(11-20) Cd$_{2}$SeTe surface (P3m1, No. 156), film thickness 4.4 Å; HSE06@PBE; ionization energy 6.23 eV
(010) TiRuO$_{4}$ surface (Cmmm, No. 65), film thickness 6.7 Å; PBE; average nearest-neighbor distance ⟨d$_{NN}$⟩ 1.890 angstrom; film thickness t from the outermost nuclear positions 6.062 angstrom; minimum distance between any two atoms 1.824 angstrom
wurtzite ZnTe (P63mc), under +1% of biaxial strain in the (0001) plane; HSE06@PBE; calculated largest eigenvalue gap in the neighborhood of the Fermi level 1.976 eV; calculated energy gap between occupied and unoccupied states 1.976 eV [measured: ZnTe (P63mc): band gap 2.3 eV (nanostructure, micro-photoluminescence of single nanowires at room temperature)]
SrPbSi$_{2}$O$_{6}$ (P4/mmm, No. 123); PBE; directionally averaged hole effective mass (harmonic mean) 0.685 m₀
Hf$_{2}$TiNb$_{3}$N$_{6}$ (P3m1, No. 156), neutral nitrogen vacancy (site 3 of 6), 48 atoms per supercell; PBE; mean density of states in a window of roughly ±0.4 eV centred on E$_{F}$ 0.378 states/eV per atom
Hg$_{2}$MnReO$_{6}$ (Fm-3m, No. 225); SevenNet-0 (machine-learned potential) (remark: not the ground state; doubtful: the cell and its end members may not have kept one structure); HgReO$_{3}$–HgMnO$_{3}$ mixing energy (Pm-3m endmembers as reference) -192.6 meV per atom
KMgAs (P6$_{3}$mc, No. 186); AM05; calculated largest eigenvalue gap in the neighborhood of the Fermi level 0.490 eV; calculated energy gap between occupied and unoccupied states 0.490 eV
Si$_{2}$SnGe (P31m, No. 157); r2SCAN+rVV10; highest phonon frequency at q = 0 for the cell used in the calculation 457.8 1/cm; SiGe–SiSn mixing energy (P-6m2 endmembers as reference) 12.80 meV per atom
monoclinic Cd₆TeSSe₄ (Cm); PBE; formation enthalpy -0.58 eV per atom
magnesium oxide (R-3m, No. 166), neutral lithium interstitial defect, -2.4% biaxial strain in the (111) plane, 32-atom supercell; r2SCAN (remark: doubtful); total spin magnetic moment of the cell 0.341 μ_B; largest single-site spin moment (m$_{max}$) 0.007 μ_B
HfZrNi$_{2}$Sn$_{2}$ (R3m, No. 160), neutral nickel vacancy (next to 1 Hf, 4 Sn and 3 Zr), 24-atom cell, chemical potentials of the pure elements; LDA; E$_{f}$ 2.26 eV
Mo2S2TeSe (P3m1), neutral Mo-on-Se antisite (site 2 of 2), 36-atom cell; rev-vdW-DF2; calculated energy gap between occupied and unoccupied states 0.000 eV
CsCl-type ruthenium monosilicide (Pm-3m, No. 221); PBE; formation enthalpy -0.63 eV per atom [measured: RuSi (phase not stated): formation enthalpy -84.5 kJ/mol (298 K)]
tetragonal Na₂PdI₂Br₄ (I4/mmm); LDA; volume 29.0 A^3/atom
(001) orthorhombic palladium monosilicide surface, film thickness 6.2 Å; PBE; mean density of states in a window of roughly ±0.2 eV centred on E$_{F}$ 0.470 states/eV per atom
SnGeO$_{4}$ (Pmn2$_{1}$, No. 31); PBE; formation enthalpy -1.56 eV per atom